Simulation summary

crystal; space group; system; method; average volume per atom [Å3/atom]; observed
YScGaN3; P3m1; -; PBEsol; 11.6; -
Ga (gallium); #64; -3.6% isotropic strain within the (001) plane; PBEsol; 18.6; unstrained Ga (Cmce): volume 19.59 Å³/atom (diffraction)